HSE06@PBE run on (11-20)-oriented InGaN2 surface [#156], 5.0 Å thick film finished: theoretical smallest direct gap = 1.616 eV; vs experimental value: In0.5Ga0.5N (alloy, wurtzite, P63mc): band gap 1.75 eV (film, 295 K, optical absorption)
HSEsol run on (0 1 0)-oriented MgCdZn2O4 surface [#38], 8.0 Å thick film finished: theoretical smallest direct gap = 0.646 eV